DFT results

formula; space group; case; functional; computed band gap [eV]; experiment
GaAlSeS; P3m1; -2% biaxial strain in the (0001) plane; rev-vdW-DF2; 1.37; -
trigonal Al2WO6; P-31m, no. 162; -; HSE06; 3.80; -
tetragonal Sr3STe2; I4/mmm, no. 139; -; r2SCAN; 2.17; -
wurtzite CdTe; P63mc; -0.5% uniaxial strain along [0001]; sX-LDA; 1.38; CdTe (wurtzite, P63mc): band gap = 1.53 eV (nanostructure, micro-photoluminescence)
orthorhombic V2Al; Cmcm, no. 63; at 6 gigapascals; r2SCAN+D3(BJ)-ATM; 0.00; -
cubic Mn2OsSn; F-43m, no. 216; at the lattice parameters of Mn2FeSn; SCAN; 0.00; -
hexagonal InSH; P-6m2, no. 187; at the lattice parameters of LaSH; HSE06; 0.00; -
cubic Mg6TiO8; Fm-3m, no. 225; uniaxial strain ε = +1.5% along [001]; DSH; 7.71; -
tetragonal CdP2; I4_122, no. 98; -; evGW0@PBEsol; 1.21; CdP2 (P43212): band gap = 2.02 eV (single crystal, 293 K)
tetragonal FePt2Sb; I4/mmm, no. 139; at the lattice parameters of FeRh2Sb; PBEsol+DMFT; 0.00; -
hexagonal V3C2Si; P6_3/mmc, no. 194; at the lattice parameters of Ti3C2Si; HSE06; 0.00; -
orthorhombic PtAg; Fddd, no. 70; -; vdW-DF3-opt1; 0.00; -